DFT results

| crystal | space group | system | observed | theory | volume [A^3/atom] |
|---|---|---|---|---|---|
| LaAuGe | P63mc | -1.5% biaxial strain in the (0001) plane | unstrained LaAuGe (P63mc): volume = 23.45 Å³/atom (diffraction) | r2SCAN+SOC | 23.6 |
| NaAlSi | P4/nmm | - | volume = 21.03 Å³/atom (diffraction) | PET-OMAD-S (machine-learned potential) | 20.5 |
| CsLaS2 | R-3m | - | - | DFT (PBEsol) | 31.5 |
| Mg3TiB8 | P6/mmm | - | - | DFT (PBEsol) | 9.1 |
| L10 titanium aluminide | - | ε_[110] = +2%, uniaxial | - | RPBE | 16.7 |
| wurtzite magnesium selenide | P63mc | - | - | PW91 | 26.8 |
| AlBP2 | P3m1 | ε_[1-100] = +3%, uniaxial | - | DFT (PBEsol) | 16.1 |
| cubic rhenium trioxide | - | (111) biaxial strain, ε = -1% | unstrained ReO3 (Pm-3m): volume = 13.02 Å³/atom (diffraction) | DFT-LDA | 12.9 |
| A15 V3Pt | - | - | volume = 13.89 Å³/atom (diffraction) | DFT (PBEsol) | 13.4 |
| BaSi (barium monosilicide) | Cmcm | - | volume = 30.97 Å³/atom (diffraction) | DFT (PBEsol) | 30.0 |
| AlInN2 | R-3m | - | - | PET-OMat-S (machine-learned potential) | 10.7 |
| BeH2 (beryllium hydride) | P42/mnm | - | BeH2 (Ibam): volume = 8.09 Å³/atom (diffraction) | PET-OMAD-S (machine-learned potential) | 5.6 |
| zincblende zinc sulfide | - | - | volume = 19.84 Å³/atom (diffraction) | PBE+D3(BJ) | 19.5 |
| rhombohedral aluminum carbide | - | (0001) biaxial strain, ε = +0.5% | unstrained Al4C3 (R-3m): volume = 11.42 Å³/atom (diffraction) | MACE-MPA-0 (machine-learned potential) | 11.7 |
| GeSi3 | P-4m2 | +1.2% biaxial strain in the (110) plane | - | DFT (PBEsol) | 20.9 |
| In2GaN3 | P-3m1 | - | - | DFT (PBEsol) | 11.5 |